Computed values

HISS gives orthorhombic Cu2MgGeS2Te2 [Fmm2] an atomic volume of 23 Å³/atom. Measurements on KZnP (P63/mmc) find a volume of 24.48 Å³/atom (diffraction). MACE-MPA-0 (machine-learned potential) predicts that hexagonal KZnP [P63/mmc] has an atomic volume of 25 Å³/atom. OFR2 predicts that Na6S2Se [I4/mmm] has an atomic volume of 23 Å³/atom. Experiment gives Ca3P2O8 (R-3m) a volume of 11.42 Å³/atom (diffraction). GGA-PBEsol predicts that monoclinic Ca3P2O8 [C2/m] (remark: doubtful: it relaxed to a cell whose proportions differ from the given one's by over 8%) has an atomic volume of 11 Å³/atom. GGA-PBEsol gives orthorhombic ordered Ba0.5Ca0.5IrGe3 [Amm2] (at 9 GPa) an atomic volume of 18 Å³/atom. r²SCAN gives hexagonal CaCdSn [P63mc] an atomic volume of 26 Å³/atom. GFN1-xTB (tight binding) gives tetragonal ordered InP0.25As0.75 [I-42m] an atomic volume of 28 Å³/atom. GGA-PBEsol predicts that monoclinic Sc2InY2N5 [C2/m] has an atomic volume of 13 Å³/atom. r²SCAN+D3(BJ) gives CsRbLa2O4 [P-6m2] (+3% biaxial strain in the (0001) plane) an atomic volume of 21 Å³/atom. PET-OMat-S (machine-learned potential) predicts that monoclinic AsTe2 [C2/m] has an atomic volume of 30 Å³/atom. r²SCAN predicts that orthorhombic ordered Si0.5Ge0.125Sn0.375 [Pmm2] (+0.8% equibiaxial strain in (010)) has an atomic volume of 26 Å³/atom. GGA-PBEsol predicts that trigonal MgCd2S3 [P-3m1] (-1.5% equibiaxial strain in (0001)) has an atomic volume of 19 Å³/atom. Experimentally, Au (Fm-3m) has a volume of 16.88 Å³/atom (293 K, diffraction). rSCAN predicts that Au [Fm-3m] has an atomic volume of 18 Å³/atom. AM05 predicts that hexagonal Ru6GeSi2 [P-6] has an atomic volume of 13 Å³/atom. vdW-DF3-opt1 predicts that monoclinic ordered In0.5Al0.25Ga0.25S0.5Te0.5 [Pm] has an atomic volume of 26 Å³/atom. SCAN+rVV10 predicts that tetragonal Li2CuPS4 [I-4] has an atomic volume of 18 Å³/atom. r²SCAN predicts that rhombohedral HgCu3S3Te [R3m] has an atomic volume of 20 Å³/atom. GGA-PBEsol predicts that Mg5SSe4 [I4/mmm] has an atomic volume of 20 Å³/atom. r²SCAN gives rhombohedral potassium hexafluoroiridate(V) (KIrF6) [R-3m] an atomic volume of 15 Å³/atom. DFT-LDA predicts that tetragonal PtAuZn [I4mm] has an atomic volume of 15 Å³/atom. r²SCAN gives Zn2GeSiP4 [I-42m] an atomic volume of 19 Å³/atom. HSE12s gives trigonal GeSi6C [P3m1] an atomic volume of 18 Å³/atom. HISS predicts that cubic MgScCu4 [F-43m] has an atomic volume of 15 Å³/atom. GGA-PBEsol gives tetragonal CaCo2SiSb [I4mm] (+1.2% equibiaxial strain in (001)) an atomic volume of 17 Å³/atom. PET-OMat-S+D3(BJ) (machine-learned potential) gives TiCl2 [R3m] an atomic volume of 19 Å³/atom. r²SCAN predicts that Ga2Al2P3N [P3m1] has an atomic volume of 18 Å³/atom. r²SCAN+rVV10 gives rhombohedral NaCaCdInBr6 [R3] an atomic volume of 31 Å³/atom. PET-MAD-S 1.6 (machine-learned potential) gives Cu2Ag2Al [I4/mmm] an atomic volume of 14 Å³/atom. In the lab, SrO2 (I4/mmm) shows a volume of 13.76 Å³/atom (diffraction). r²SCAN predicts that orthorhombic strontium peroxide (SrO2) [Immm] has an atomic volume of 15 Å³/atom. MACE-MPA-0 (machine-learned potential) gives tetragonal bismuth oxytelluride (Bi2O2Te) [I4/mmm] (-0.8% equibiaxial strain in (110)) an atomic volume of 20 Å³/atom. r²SCAN+rVV10 predicts that orthorhombic NiBiTe [Pmn21] has an atomic volume of 23 Å³/atom. GGA-PBEsol gives IrPt5Ni3 [P31m] an atomic volume of 14 Å³/atom.